Computed values

compound & space group & case & functional & remark & result & experimental value \\
\hline
In2AlSb3 & P3m1 & (11-20) surface, 9.1 Å film & HSE06@PBE & - & valence band maximum below the vacuum level 4.95 eV & - \\
ordered Hf$_{0.4}$Zr$_{0.6}$S$_{2}$ & C2/m & - & vdW-DF-cx & - & theoretical lowest direct band-gap energy E$_{dir}$ 0.954 eV & - \\
ordered ZnSe$_{0.5}$Te$_{0.5}$(11$\bar{2}$0) surface & R3m & 4.1 Å thick film & DFT (LDA) & - & E$_{vac}$ − E$_{CBM}$ 3.16 eV & - \\
ordered GeS$_{0.5}$Se$_{0.25}$Te$_{0.25}$ & Pm & - & HSE06@PBE & - & theoretical lowest direct band-gap energy E$_{dir}$ 0.513 eV & - \\
GeHfO$_{4}$ & P6$_{3}$mc & - & HSE06@PBE & - & theoretical lowest direct band-gap energy E$_{dir}$ 6.268 eV & - \\
fcc Ir & - & neutral Ir vacancy, 27-site supercell, all Δμ = 0 relative to the elemental phases & DFT-PBEsol & doubtful & energy of formation 2.38 eV & Ir (Fm-3m): vacancy formation energy 1.97 eV \\
AlAsCoNi & Pmc2$_{1}$ & - & MACE-MPA-0 (machine-learned potential) & - & Hill shear modulus 47.11 GPa; Young's modulus E in the Hill approximation 127.2 GPa & - \\
Al$_{2}$GaLaO$_{6}$ & R3 & - & DFT-PBEsol & - & average volume per atom 10.4 Å3/atom & - \\
chalcopyrite AlCuSe$_{2}$ & - & - & DFT-PBE & - & Hill shear modulus 28.76 GPa; Young's modulus E in the Hill approximation 75.05 GPa; elastic modulus C$_{11}$ 88.07 GPa; elastic modulus C$_{12}$ 50.48 GPa; elastic modulus C$_{13}$ 52.61 GPa; elastic modulus C$_{33}$ 89.34 GPa & - \\
ordered Mg$_{0.25}$Zn$_{0.75}$S$_{0.75}$Te$_{0.25}$ & Amm2 & - & MACE-MPA-0 (machine-learned potential) & - & E$_{form}$ -0.84 eV/atom & - \\
ordered Sn$_{0.5}$Ge$_{0.25}$Si$_{0.25}$(001) surface & C2/m & H-terminated 15.0 Å slab & PBE+D3 & - & valence band maximum below the vacuum level 4.42 eV & - \\
CuPt-ordered GaAs$_{0.5}$Sb$_{0.5}$ & R3m & neutral As on the Sb site, supercell of 28 atoms & DFT-PBE & - & mean outward relaxation of the nearest neighbours around the defect -0.133 Å; largest atomic shift in the host crystal 0.137 Å & - \\
HfSe2 & - & sheet & DFT-PBEsol & - & lattice parameter a 3.710 Å; average nearest-neighbor distance 2.655 Å; thickness between the outermost atoms 3.137 Å; mean separation ⟨d⟩ between hafnium and its 6 closest neighbors 2.655 Å & - \\
InMnPCl & R3m & sheet, 1 layer & rev-vdW-DF2 & - & DOS within ~0.2 eV of E$_{F}$ 0.604 states/eV per atom; spin polarization P close to the Fermi level -50.00 %; maximum local spin moment 2.742 μ_B & - \\
Sb & - & (0001) film, about 7 Å thick, with Bi for the outermost Sb & WC & doubtful & WF 3.92 eV & - \\
MoNi$_{4}$V & C2/m & - & DFT-PBE & - & DOS within ~0.4 eV of E$_{F}$ 0.811 states/eV per atom & - \\
PTe$_{2}$TiZr & - & neutral Ti vacancy defect in a sheet, supercell of 35 atoms & DFT-PBE & doubtful & WF 5.14 eV & - \\
HfZrSi4 & Amm2 & (010) surface, 5.5 Å film & DFT-PBE & - & DOS within ~0.2 eV of E$_{F}$ 0.772 states/eV per atom & - \\
MnP-type PtSi & - & - & DFT (LDA) & - & average volume per atom 14.8 Å3/atom & volume 14.79 Å³/atom (diffraction) \\
Co$_{3}$Ir & Pm$\bar{3}$m & - & DFT-PBE & doubtful & E$_{form}$ 0.05 eV/atom & - \\
wurtzite SZn(11$\bar{2}$0) surface & P6$_{3}$mc & 3.8 Å thick film & DFT (LDA) & - & valence band maximum below the vacuum level 6.56 eV & SZn (phase not stated): ionisation energy 7.5 eV (photothreshold) \\
NbO$_{8}$V$_{3}$ & P2/m & - & DFT-PBEsol & - & DOS within ~0.4 eV of E$_{F}$ 0.476 states/eV per atom; spin polarization P close to the Fermi level 90.89 %; maximum local spin moment 1.466 μ_B & - \\
In2Ga2MgCdO8 & Pm & - & DFT-PBE & doubtful: it includes the strain energy of another functional's geometry & E$_{form}$ -1.71 eV/atom & - \\
Rh & - & (311)-oriented slab, slab thickness of about 11 Å & DFT-r2SCAN & - & theoretical E$_{gap}$ 0.00 eV & - \\
Ruddlesden–Popper Ba$_{3}$O$_{7}$Zr$_{2}$ & - & neutral O vacancy defect (site 2 of 3), 24-site supercell, all Δμ = 0 relative to the elemental phases & SevenNet-l3i5 (machine-learned potential) & - & energy of formation 6.43 eV & - \\
ordered Ba$_{0.5}$Sr$_{0.5}$Cd$_{2}$P$_{2}$ & C2/m & neutral interstitial Cu, 30-site supercell, all Δμ = 0 relative to the elemental phases & r2SCAN+D4 & doubtful: it includes the strain energy of another functional's geometry & energy of formation 1.89 eV & - \\
ordered Mg$_{0.25}$Cd$_{0.25}$Zn$_{0.5}$O & Amm2 & - & DFT-PBE & - & average volume per atom 14.0 Å3/atom & - \\
TiVSnS6 & Cm & sheet, 1 layer & PBE+D3(BJ) & - & cleaving energy 0.47 J/m2 & - \\
Ga$_{2}$InSSe$_{2}$ & Cm & - & PBE+D3(BJ) & - & lattice parameter a 16.20 Å; cell parameter along the b axis 3.798 Å; c 11.84 Å; density ρ 4.898 g/cc; average nearest-neighbor distance 2.442 Å; conventional unit cell angle β 124.3 degrees & - \\
Ba$_{2}$ClP(11$\bar{2}$0) surface & R$\bar{3}$m & 9.2 Å thick film & SCAN & - & valence band maximum below the vacuum level 3.03 eV & - \\
Se$_{2}$Ta & P6$_{3}$/mmc & 2D form, number of layers: 5 & WC & - & theoretical E$_{gap}$ 0.00 eV & bulk Se2Ta (2H, P63/mmc): band gap 0 eV (a metal, no gap) \\
KSbS2 & C2/c & (001) surface, 5.9 Å film & PBE+D3(BJ) & - & E$_{vac}$ − E$_{CBM}$ 3.46 eV & - \\